Calculated properties

Cs2LiAsO4 [Cmc21]; r2SCAN; V/N: 18.8 Å³/atom [experiment: volume = 18.69 Å³/atom (diffraction)]